DFT results

- YCoGe2 (001) surface [Cmcm, #63], t_film = 4.1 Å: r2SCAN meta-GGA calculated Eg 0.00 eV
- Rh7Sn [Fm-3m], In substituting for Sn, 1 in 4: DFT (PBEsol) (remark: doubtful) substitutional energy 0.43 eV
- In6P2AsSb3 [Pm, #6], neutral antimony-on-indium antisite defect (site 6 of 6), 24-atom supercell, referenced to the pure elements: N12 (remark: doubtful: it includes the strain energy of another functional's geometry) defect formation energy 1.10 eV
- Ti2CrN3 [P-3m1, #164]: DFT (PBEsol) density of states N(E) averaged over approximately EF ± 0.4 eV 0.429 states/eV per atom, DOS spin polarization near EF 0.33 %, largest on-site spin moment 1.970 μB
- Zr8C4O3 [C2/m, #12], carbon-site boron (site 3 of 3), 1 in every 8 substituted: r2SCAN meta-GGA density of states N(E) averaged over approximately EF ± 0.4 eV 0.315 states/eV per atom
- AgAl [Pmmn], (001) surface, 18.9 Å film: DFT (PBEsol) (remark: doubtful) density of states N(E) averaged over approximately EF ± 0.2 eV 0.364 states/eV per atom
- ScBi3S6 [R-3, #148], sulfur-site phosphorus (site 2 of 2), 1 in every 24 substituted: HSE06 hybrid DFT length of lattice vector a 11.88 Å, cell parameter along the c axis 13.10 Å, average distance from the dopant site to its 4 nearest neighbors 2.792 Å, relative change in mean atomic volume 0.638 %
- SnTaO3 [C2, #5]: revPBE0 (remark: doubtful) calculated Eg 0.82 eV
- Hf2Ta2Se2Te5S [Cm, #8]: r²SCAN+rVV10 formation energy -0.90 eV per atom
- Mg2SiO4 [P-3m1], Au substituting for Si, 1 in 6: LDA+U calculated widest band gap in the vicinity of the Fermi level 1.876 eV, calculated HOMO-LUMO gap 0.632 eV [measured: undoped Mg2SiO4 (forsterite, Pnma): optical gap = 7.5 eV (single crystal, onset of absorption, possibly excitonic, band gap may be higher, optical transmission)]
- TiSi5C6 [R3, #146], neutral carbon vacancy (site 1 of 4), periodic cell with 48 atoms: r2SCAN meta-GGA average outward movement of the atoms coordinating the defect site -0.091 Å, largest displacement of a host atom 0.361 Å
- Hg6SSe5 [Cm, #8], neutral mercury vacancy (site 2 of 6), 24-atom supercell, referenced to the pure elements: HSE06 hybrid DFT (remark: doubtful: it includes the strain energy of another functional's geometry) defect formation energy 2.34 eV
- CuCoNiO4 [Imma], N substituting for O (next to 1 Co, 1 Cu and 2 Ni), 1 in 16: r²SCAN+rVV10 (remark: doubtful: the cells may be in different spin or electronic states, so their differences needn't come from the stated change) largest on-site spin moment 0.725 μB
- post-perovskite MgGeO3 [Cmcm], Mn substituting for Mg, 1 in 6: MGGAC calculated widest band gap in the vicinity of the Fermi level 2.096 eV, calculated HOMO-LUMO gap 2.096 eV [measured: undoped MgGeO3 (Pbca): optical gap = 5.68 eV (polycrystal, 295 K, diffuse reflectance)]
- CaIrO3-type sodium zinc fluoride, neutral fluorine vacancy (site 2 of 2), periodic cell with 30 atoms: DFT (PBEsol) net spin magnetisation per cell 0.926 μB, largest on-site spin moment 0.129 μB
- ordered PtGe0.5Si0.5 [P21/m, #11], neutral silicon-on-platinum antisite defect (site 2 of 2), periodic cell with 32 atoms: r2SCAN meta-GGA density of states N(E) averaged over approximately EF ± 0.4 eV 0.267 states/eV per atom